Simulation summary

Formula, Symmetry, Case, observed, Theory, Remark, Result
Na2TaNbO6, P4/mmm, -, -, DFT-PBE, doubtful: it includes the strain energy of another functional's geometry, E − E(Pm) 5.61 meV atom⁻¹
Cu2AlGaS4, P-3m1, -, -, DFT-PBE, -, heat of formation -0.5 eV/atom
mohite (Cu₂S₃Sn), -, (001)-plane biaxial strain: -1.2%, "unstrained Cu2S3Sn (Cc): volume 20.06 Å³/atom (293 K, diffraction)", WC, -, mean atomic volume 20 Å3/atom
MgHg2CoO4, Cm, on the lattice of MgCd2CoO4, -, HSEsol, -, net magnetization 0.0 Bohr magnetons per atom
O₃SrTi, R3m, -, O3SrTi (Pm-3m): volume 11.91 Å³/atom (diffraction), PBE+U, -, mean atomic volume 12 Å3/atom
FeCrO4, -, "sheet, +3% uniaxial strain in its plane, at right angles to a shortest lattice vector", -, DFT-PBE, -, "density of states N(E) averaged over approximately E_F ± 0.2 eV 0.856 states/eV per atom; near-E_F spin polarization -18.47 %; maximum local spin moment 1.849 μB; total energy per atom referenced to zero strain 5.346 meV atom⁻¹; σ_2D (uniaxial, tensile positive) 2.729 N/m"
Ga₄NSb₃, Amm2, -, -, DFT-PBE, -, density of states N(E) averaged over approximately E_F ± 0.2 eV 0.272 states/eV per atom
Sn, Immm, at 1 GPa, -, LDA (VWN), -, density of states N(E) averaged over approximately E_F ± 0.4 eV 0.505 states/eV per atom
ZrTiNiSi3, Amm2, -, -, DFT-PBE, -, density of states N(E) averaged over approximately E_F ± 0.2 eV 0.738 states/eV per atom
AlAs₂Ga, P3m1, -, -, HSE06@PBE, -, calculated band-gap energy 1.5 eV
Hf₃S₄Se₂, P-3m1, (0001)-plane biaxial strain: +0.5%, -, optB88-vdW, -, calculated band-gap energy 0.7 eV
Ge₃SiSn₂, Cm, -, -, PET-OMAD-S (machine-learned potential), -, "Hill-averaged shear modulus G_H 28.90 GPa; Hill Young's modulus E_H 73.90 GPa; Poisson's ratio (Voigt–Reuss–Hill average) 0.279; hardness (Vickers, empirical estimate) 4.364 GPa; polycrystalline longitudinal elastic wave velocity v_l 4.264 km s⁻¹; shear sound speed (polycrystalline) 2.362 km s⁻¹"